Calculated properties

PBEsol+D3 predicts that trigonal barium silicide (No. 164) (+0.75% (0001) biaxial strain) has an average DOS within approximately ±0.2 eV of the Fermi level of 0.382 states/eV per atom, a ⟨vF⟩ of 5.936 10⁵ m/s, a strain energy per atom of 1.221 meV/atom and a mean in-plane stress σ∥ (positive = tensile) of 0.936 GPa.

SCAN gives PdSc2Mg2 (No. 139) an average DOS within approximately ±0.2 eV of the Fermi level of 0.563 states/eV per atom.

rMS-RPBEl gives Al2PtHf6 (No. 189) an average DOS within approximately ±0.2 eV of the Fermi level of 0.832 states/eV per atom.

revTPSS predicts that AlCuCo2 (No. 225) (lattice parameters set to Rh2CuAl values) has an average DOS within approximately ±0.2 eV of the Fermi level of 1.407 states/eV per atom, a ⟨vF⟩ of 2.311 10⁵ m/s, a spin polarisation in the vicinity of the Fermi level of -61.69 % and a largest single-site spin moment (m_max) of 1.087 μB.

r2SCAN meta-GGA gives InMo3 (No. 65) (lattice parameters set to Nb3In values) an average DOS within approximately ±0.2 eV of the Fermi level of 0.695 states/eV per atom, a ⟨vF⟩ of 4.683 10⁵ m/s, a free-carrier plasma energy averaged over all directions of 5.190 eV and a mean ρ0 × λ over crystal directions of 10.13 10⁻¹⁶ Ω m².

HSE06 hybrid DFT predicts that CuRhZn2 (No. 99) has an average DOS within approximately ±0.2 eV of the Fermi level of 0.289 states/eV per atom and a ⟨vF⟩ of 7.911 10⁵ m/s.

WC predicts that molybdenum (+0.8% (110) biaxial strain) has an average DOS within approximately ±0.2 eV of the Fermi level of 0.637 states/eV per atom, a ⟨vF⟩ of 7.706 10⁵ m/s, a free-carrier plasma energy averaged over all directions of 8.539 eV and a mean ρ0 × λ over crystal directions of 6.101 10⁻¹⁶ Ω m². In experiments on Mo (Im-3m), the product of resistivity and mean free path is 6.2 10⁻¹⁶ Ω m² (film, 295 K, by Fuchs' model, Fuchs-Sondheimer fit of resistivity against thickness). In experiments on unstrained Mo (Im-3m), the plasma energy is 7.2 eV (295 K, Drude fit).

HSE06 hybrid DFT gives FeTi4 (No. 87) an average DOS within approximately ±0.2 eV of the Fermi level of 0.858 states/eV per atom.

DFT-LDA gives PdCu (No. 156) (lattice parameters set to RhPd values) an average DOS within approximately ±0.2 eV of the Fermi level of 0.594 states/eV per atom and a ⟨vF⟩ of 5.427 10⁵ m/s.

r2SCAN meta-GGA predicts that rock-salt InP (Fm-3m) (+1% biaxial strain in the (110) plane) has an average DOS within approximately ±0.2 eV of the Fermi level of 0.511 states/eV per atom, a ⟨vF⟩ of 6.962 10⁵ m/s, a strain energy per atom of 2.119 meV/atom and a mean in-plane stress σ∥ (positive = tensile) of 1.577 GPa.

r2SCAN meta-GGA predicts that Sn2Ge5C (No. 35) (+1.6% (100) biaxial strain) has an average DOS within approximately ±0.2 eV of the Fermi level of 0.119 states/eV per atom, a strain energy per atom of 5.537 meV/atom and a mean in-plane stress σ∥ (positive = tensile) of 2.375 GPa.

HSE06 hybrid DFT predicts that LaPt2Al2 (P4/mmm) (on the lattice of LaPt2Zn2) has an average DOS within approximately ±0.2 eV of the Fermi level of 0.511 states/eV per atom.